Simulation summary

Task: estimate the PBEsol result for TiTaCr2C2 [P4mm].
Answer: theoretical E_g 0.0 eV

Task: estimate the PBEsol result for NaSnP [P63mc, #186].
Answer: theoretical E_g 0.5 eV
Measurements on it find a band gap of 0.95 eV (powder, diffuse reflectance).

Q: What does HSE06 give for lithium thioantimonate [I-43m, #217]?
A: The theoretical E_g is 3.0 eV.

Q: What does AM05 give for Ag3Zn [Pm-3m, #221]?
A: The theoretical E_g is 0.0 eV.

Task: estimate the GW (G0W0@PBEsol) result for ordered ScGa0.5Al0.5O3 [P-6m2, #187] ([0001] axis strained uniaxially by +1.6%).
Answer: theoretical E_g 5.1 eV

Q: What does r²SCAN give for ordered W0.5Mo0.5O3 [P4cc, #103] ((001) plane strained biaxially by -0.75%)?
A: The theoretical E_g is 1.2 eV.

Task: estimate the HSE06 result for rubidium hexafluoroplatinate(IV) [P-3m1, #164].
Answer: theoretical E_g 4.8 eV

Q: What does LDA give for GaAlCO [P3m1, #156] (P = 15 GPa)?
A: The theoretical E_g is 0.0 eV.

Task: estimate the HSE06@PBE result for carbon dioxide [C2, #5] ((001) plane strained biaxially by -4.5%).
Answer: theoretical E_g 10.1 eV

Q: What does GW (G0W0@PBE) give for In2PAs [P-4m2] (-1% biaxial strain in the (100) plane)?
A: The theoretical E_g is 0.8 eV.

Task: estimate the PBE0 result for TiSi2O6 [C222, #21].
Answer: theoretical E_g 6.6 eV

Task: estimate the HSE06 result for RbThCuS3 [Cmcm].
Answer: theoretical E_g 3.0 eV

Task: estimate the LDA result for KAuTe5 [Ibam] (remark: doubtful: it relaxed to a cell whose proportions differ from the given one's by over 8%).
Answer: theoretical E_g 0.0 eV

Task: estimate the HSE06 result for ordered GaP0.5As0.5 [P-4m2, #115].
Answer: theoretical E_g 1.7 eV
Experimentally, GaP0.5As0.5 (alloy, F-43m) has a band gap of 2.0 eV (300 K).

Task: estimate the PBE0@PBE result for ordered W0.75Mo0.25S1.25Se0.75 [Pm, #6].
Answer: theoretical E_g 2.1 eV

Task: estimate the HSE06 result for an ultrathin sheet of ordered Zn0.5Cd0.5Cl2.
Answer: theoretical E_g 5.7 eV

Q: What does PBEsol give for ScPb2TaO6 [Pmm2, #25] ((001) plane strained biaxially by -1%)?
A: The theoretical E_g is 2.5 eV.

Q: What does HSE06@PBE give for CsRbI8 [Pc] (-2% biaxial strain in the (001) plane)?
A: The theoretical E_g is 2.6 eV.

Task: estimate the HSEsol result for GaB3N2As2 [Pmm2, #25].
Answer: theoretical E_g 0.7 eV

Q: What does PBE give for ordered Mg0.2Hg0.8O [R3m, #160]?
A: The theoretical E_g is 0.0 eV.

Task: estimate the LDA result for ScNbO4 [Cmmm] (+3% uniaxial strain along [010], other dimensions held).
Answer: theoretical E_g 2.1 eV
Measurements on unstrained ScNbO4 (monoclinic wolframite-type, P2/c) find a band gap of 4.8 eV (powder, UV-vis diffuse reflectance).

Q: What does MS2 give for ordered IrNiSi0.5Ge0.5 [P3m1, #156]?
A: The theoretical E_g is 0.0 eV.

Task: estimate the PBE0@PBE result for NaCl-type strontium telluride.
Answer: theoretical E_g 3.2 eV
Experimentally, it has a smallest direct gap of 3.6 eV (optical spectroscopy).

Q: What does PBEsol give for ordered TlGaSe0.5Te1.5 [Cmcm, #63]?
A: The theoretical E_g is 0.3 eV.

Q: What does PBEsol give for ordered Cd0.5Zn0.5S0.5Se0.5 [P3m1, #156] (uniaxial [0001] strain of -2.4%, laterally clamped)?
A: The theoretical E_g is 0.7 eV.
Measurements on Cd0.5Zn0.5S0.5Se0.5 (wurtzite, P63mc) find a band gap of 2.43 eV (film, 300 K, optical transmission).

Q: What does PBEsol give for ordered Hf0.25Ti0.75O2 [C2/m, #12] ((001) plane strained biaxially by +3.6%)?
A: The theoretical E_g is 1.8 eV.

Q: What does MS2 give for ordered Mg0.25Cd0.25Zn0.5O [Amm2, #38] ((001) plane strained biaxially by +1.2%)?
A: The theoretical E_g is 0.8 eV.

Q: What does vdW-DF-cx give for K2LaLuTe4 [C2/m, #12]?
A: The theoretical E_g is 1.4 eV.

Task: estimate the PBE+D3(BJ) result for WMo2SnSe8 [P-6m2, #187] (keeping the WMo2VSe8 lattice).
Answer: theoretical E_g 0.0 eV

Task: estimate the r²SCAN result for CoAgAl [P3m1, #156] ((0001) plane strained biaxially by +1.6%).
Answer: theoretical E_g 0.0 eV

Q: What does PBE give for Pb3Sb [Pmmm, #47]?
A: The theoretical E_g is 0.0 eV.

Q: What does HSEsol give for an ultrathin sheet of ordered In0.5Ga0.5Te?
A: The theoretical E_g is 2.0 eV.